Computed values

With DD-RSH-CAM with spin-orbit coupling, we obtain for monoclinic KS$_2$Sb [No. 15] a calculated band gap of 2.6 eV. In the lab, it shows a band gap of 1.67 eV (polycrystal, 300 K, database entry flagged as not calculated).

Calculations on monoclinic BiNa$_3$O$_{24}$Rh$_5$Sm$_4$Ta$_3$ [No. 11] with HSE06 (remark: 4f levels left out) yield a calculated band gap of 2.2 eV.

With HSE06, we obtain for hexagonal C$_3$GeTa$_4$ [No. 194] a calculated band gap of 0.0 eV.

Calculations on Mg2GeP2Se [I-4m2] with r2SCAN+rVV10 yield a calculated band gap of 0.9 eV.